Calculated properties

compound & space group & case & lab value & method & remark & result \\
\hline
La2FeAlO6 & P4/mmm & at 4.5 GPa & - & DFT-PBE & doubtful & largest on-site spin moment 2.233 μB \\
cubic CsMnF$_{3}$ & Pm$\bar{3}$m, No. 221 & - & ordered moment = 4.77 μB (for Mn, 10 K, neutron powder diffraction) & DFT-PBE & - & largest on-site spin moment 4.402 μB; G$_{H}$ 30.52 GPa; Young's modulus (Voigt–Reuss–Hill average) 79.33 GPa; ν (Hill average) 0.299; longitudinal wave speed c$_{L}$ in a polycrystal 4.639 km/s; speed of sound (shear waves, polycrystal) 2.482 km/s \\
MnFePtPd & Pmmm, No. 47 & - & - & DFT-PBEsol & - & largest on-site spin moment 3.414 μB \\
Ti$_{2}$CoCu & P4/mmm, No. 123 & strained +6.75% in shear between [100] and [001] & - & DFT-PBEsol & doubtful & largest on-site spin moment 0.380 μB \\
AgCrAs$_{2}$O$_{7}$ & C2, No. 5 & - & - & DFT-r2SCAN & - & largest on-site spin moment 2.890 μB \\
Sc2BiFeO6 & R3 & +3% biaxial strain in the (11-20) plane & - & DFT-PBEsol & - & largest on-site spin moment 3.926 μB; E$_{strained}$ − E$_{unstrained}$ 12.92 meV per atom; average in-plane stress (tensile positive) 5.677 GPa \\
Na$_{8}$Li$_{6}$Fe$_{2}$O$_{9}$ & P1, No. 1 & - & - & PBE+U & - & largest on-site spin moment 3.670 μB \\
CoTiF$_{6}$ & Fm$\bar{3}$m, No. 225 & -1.5% isotropic strain within the (001) plane & - & DFT-HSE06 & not the ground state & largest on-site spin moment 2.623 μB \\